DFT results

With PBE, we obtain for Hf2Ta3CrC6 in Cm an E_f of -0.61 eV per atom.
Calculations on Ta2S3Se in P3m1 with SCAN (remark: doubtful: it includes the strain energy of another functional's geometry) yield an E_f of -1.09 eV per atom.
Calculations on Ge2Sb2Te5 in P-1 (P-1 site ordering, fraction of unlike pairs = 50%) with PBEsol yield an E_f of -0.07 eV per atom. Experimentally, Ge2Sb2Te5 (layered tetradymite-like, P-3m1) has a formation enthalpy of -96.16 kJ/mol (298 K, silver-saturated, extrapolated from 455-505 K, EMF of galvanic cells).
With LDA, we obtain for cubic Laves phase HfV2 a near-Fermi-level density of states (DOS, window half-width ≈ 0.2 eV) of 2.064 states/eV per atom.
With vdW-DF-C09, we obtain for Sr2SnTiO6 in P4/mmm a calculated minimum direct energy gap of 2.348 eV.
With PBE+U, we obtain for Rb2Ni2O3F2 in C2/m an E_f of -1.67 eV per atom.
Calculations on Sc6InN7 in Immm (at 9 GPa) with LDA yield a length of lattice vector a of 3.124 Å, a lattice parameter b of 4.407 Å, a cell parameter along the c axis of 21.78 Å, a D_calc of 5.345 g cm⁻³, an average distance from each atom to its closest neighbor of 2.179 Å and a shortest N–neighbor distance in the first coordination shell of 2.152 Å.
With PBE+U, we obtain for Sr2HfTiO6 in I4/m a ΔE relative to P4/mmm of -20.37 meV per atom.
With PBEsol, we obtain for Ti3SiO8 in C2/m a shortest O–neighbor distance in the first coordination shell of 1.788 Å and a maximum first-shell O–neighbour separation r_max of 1.979 Å.
With PBEsol, we obtain for SnSi2Ge3 in C2221 a calculated energy band gap of 0.36 eV.
Calculations on Ca2SbF in R-3m with PET-MAD-S 1.6 (machine-learned potential) yield an E_f of -1.97 eV per atom.
Calculations on TaNb3P4 in C2 (biaxially strained by +3% in the (001) plane) with HSEsol yield a calculated energy band gap of 0.00 eV.
With SevenNet-l3i5 (machine-learned potential), we obtain for NaFeO2 in C2/m an atomic volume of 11.0 A^3/atom. As measured, NaFeO2 (Pna21) has a volume of 13.60 Å³/atom (diffraction).
With MACE-MPA-0 (machine-learned potential), we obtain for rutile TiO2 (+1% [001] uniaxial strain) a lowest optical phonon frequency at Γ (imaginary shown as negative) of -137.2 cm-1.
Calculations on Mg2ZrTiO6 in P4/mmm (at 5 GPa, starting from the P4/mmm structure) with LDA yield an atomic volume of 11.7 A^3/atom.
Calculations on SnSi3 in Fmm2 (biaxially strained by +1.5% in the (010) plane) with PBE (remark: doubtful: so small a gap may close between the k-points) yield a calculated energy band gap of 0.04 eV.
With revPBE, we obtain for Mn2PCl in P3m1 (antiferromagnetic order between adjacent (0001) planes) a calculated energy band gap of 0.00 eV.
With r2SCAN, we obtain for CuAlNF in P3m1 a conduction-band effective mass of 0.50 m0.
With PBEsol, we obtain for Ga4P3As in Cm (+3% [010] uniaxial strain) a directionally averaged hole effective mass (harmonic mean) of 0.157 m0.
With LDA, we obtain for PtCo3Ge2Si2 in Pm a calculated energy band gap of 0.00 eV.
With PET-MAD-S 1.6+D3(BJ) (machine-learned potential), we obtain for α-CaF2 (biaxially strained by +1% in the (001) plane) an elastic strain energy of 1.269 meV per atom and a mean in-plane stress (negative in compression) of 1.585 GPa.
Calculations on Ca2P in R-3m with PBE+D3(BJ) (remark: without LO-TO splitting) yield a highest optical phonon frequency at Γ of 260 cm-1.
With LDA, we obtain for CrMn2GaN in P4/mmm (biaxially strained by -2% in the (001) plane) an atomic volume of 9.9 A^3/atom.
Calculations on TaNb4P5 in P-6m2 with PET-OMAD-S (machine-learned potential) yield a lowest optical phonon frequency at Γ (imaginary shown as negative) of 87.73 cm-1.